Simulation summary

At the GGA-PBE level, tetragonal In3PSb2 (I4/mmm, No. 139) (under 2 GPa pressure) shows a volume of 25.7 Å³ per atom. According to GGA-PBE, RbRu4O8 (I4/m) (+3.6% biaxial strain in the (001) plane, other dimensions held) has a computed band gap of 0.00 eV. According to vdW-DF-cx, hexagonal WNbAlN3 (P-6, No. 174) has a computed band gap of 0.00 eV. At the SevenNet-0 (machine-learned potential) level, Si4GeSn3 (Cm) (-1.5% biaxial strain in the (001) plane) (remark: doubtful: it relaxed to a cell whose proportions differ from the given one's by over 8%) shows an energy relative to the unstrained cell of 2.564 meV/atom and a mean in-plane stress, positive in tension of -1.070 GPa. According to PET-MAD-S 1.6 (machine-learned potential), Ba3Hf3Al2 (P-4m2) (at 1.5 GPa) has a volume of 28.2 Å³ per atom. At the GGA-PBE level, orthorhombic NaOH (-3% [010] uniaxial strain) shows a lattice constant a of 3.445 Å, a lattice constant c of 3.427 Å, a density of 2.023 g/cm³, a mean distance to the nearest neighbour of 1.420 Å, a shortest distance from Na to its first shell of neighbours of 2.314 Å and a longest distance from Na to its first shell of neighbours of 2.451 Å. When NaOH (alpha, orthorhombic, Cmcm) is measured, a = 3.404 Å (300 K, Cmcm setting, synchrotron powder X-ray diffraction, on the paper's own axes). When unstrained NaOH (Cmcm) is measured, the density is 2.03 g/cm³. At the rSCAN level, rhombohedral CaLa2FeO6 (R-3, No. 148) (at the lattice parameters of SrLa2FeO6) shows a largest spin moment on one atom of 3.433 μB. According to DFT-LDA, SrFe2ZrO6 (P4/mmm) (at 6 GPa) has a volume of 9.6 Å³ per atom. At the GGA-PBEsol level, WMo (Cmme) (-0.75% biaxial strain in the (001) plane) shows a volume of 15.4 Å³ per atom. According to PBE+D3(BJ), In4Te2SeS (P3m1) has an energy of formation of -0.37 eV per atom. According to GGA-PBEsol, orthorhombic MgSiN2 (Pna2_1, No. 33) (-1.2% biaxial strain parallel to (010)) has a lattice constant a of 5.213 Å, a lattice constant b of 6.543 Å, a lattice constant c of 4.934 Å, a density of 3.174 g/cm³, a mean distance to the nearest neighbour of 1.821 Å and a shortest distance from Si to its first shell of neighbours of 1.734 Å. Measurements on MgSiN2 (Pna21) find a = 5.271, b = 6.469, c = 4.984 Å (10 K, time-of-flight neutron powder diffraction, on the paper's own axes). Measurements on unstrained MgSiN2 (Pna21) find a density of 3140 kg/m³ (ceramic, 300 K). According to GGA-PBEsol, hexagonal ReMoO6 (P6/mmm, No. 191) has a computed band gap of 0.00 eV. According to PET-OMat-S (machine-learned potential), rhombohedral Ag2SeP (R-3m, No. 166) has a shear modulus (Hill average) of 17.47 GPa, a Young's modulus (Hill average) of 49.22 GPa, an elastic constant C11 of 118.1 GPa, an elastic constant C12 of 70.08 GPa, an elastic constant C13 of 82.15 GPa and an elastic constant C33 of 104.8 GPa. According to rSCAN, Ta2TiCN2 (Pm) has a computed band gap of 0.00 eV. At the GGA-PBEsol level, trigonal MgZn2Se3 (P3m1, No. 156) shows a volume of 23.6 Å³ per atom. At the GGA-PBE level, monoclinic Ti3Si3N8 (Pm, No. 6) (remark: doubtful: it includes the strain energy of another functional's geometry) shows an energy of formation of -1.14 eV per atom.